DFT results

CdZn2Ba3 (P-3m1)
functional: PET-OMAD-S (machine-learned potential)
bulk modulus: 23 GPa

MgLi7 (P-6m2)
functional: PET-OMAD-S (machine-learned potential)
bulk modulus: 15 GPa

ScBaGeH (P-6m2)
functional: PET-MAD-S 1.6 (machine-learned potential)
bulk modulus: 49 GPa

Al2CuAg (R3m)
functional: GGA-PBEsol
bulk modulus: 110 GPa

Cu3SbTe4 (P-43m)
functional: GGA-PBEsol
bulk modulus: 53 GPa

Li2CN2 (I4/mmm), +2% uniaxial strain along [001]
functional: GGA-PBEsol
bulk modulus: 50 GPa

NbTiHfN3 (I4mm)
functional: PET-MAD-S 1.6 (machine-learned potential)
bulk modulus: 235 GPa

alpha-Ca
functional: GGA-PBEsol
bulk modulus: 18 GPa
measured: bulk modulus = 17.4 GPa (isothermal, piston-cylinder compression)

AlHfCN (R3m)
functional: GGA-PBEsol
bulk modulus: 230 GPa

KTaO3 (Pm-3m)
functional: LAK
bulk modulus: 207 GPa
measured: bulk modulus = 230 GPa

AgRuWTi (P4mm)
functional: GGA-PBEsol
bulk modulus: 183 GPa

LiNa3F4 (Pm-3m)
functional: GGA-PBEsol
bulk modulus: 54 GPa

wurtzite HgTe (P63mc)
functional: GGA-PBEsol
bulk modulus: 42 GPa
measured: HgTe (zincblende, F-43m): bulk modulus = 43 GPa

clausthalite (PbSe)
functional: GGA-PBEsol
bulk modulus: 54 GPa
measured: bulk modulus = 48.5 GPa

TaWCo6 (P-6m2)
functional: PET-OMat-S (machine-learned potential)
bulk modulus: 243 GPa

cristobalite-like BPO4, under biaxial strain of +0.5% in the (001) plane
functional: GGA-PBEsol
bulk modulus: 56 GPa
measured: BPO4 (I-4): bulk modulus = 56 GPa (powder, high-pressure X-ray diffraction)

ScLa3N (Pm-3m)
functional: r²SCAN
bulk modulus: 57 GPa

TaTiB2 (P4/mmm)
functional: GGA-PBEsol
bulk modulus: 227 GPa

MoRhAl2 (P4/mmm)
functional: r²SCAN
bulk modulus: 194 GPa

Sn2Si (I41/amd)
functional: PET-OMAD-S (machine-learned potential)
bulk modulus: 65 GPa

Al2SeS (R3m)
functional: PET-OMAD-S+D3(BJ) (machine-learned potential)
bulk modulus: 38 GPa

cubic GaAs
functional: GGA-PBEsol
bulk modulus: 70 GPa
measured: bulk modulus = 75.5 GPa (300 K, adiabatic)

Ge2C (I41/amd)
functional: GGA-PBEsol
bulk modulus: 118 GPa

ZnHgSeTe (R3m)
functional: Stillinger-Weber (force field)
bulk modulus: 56 GPa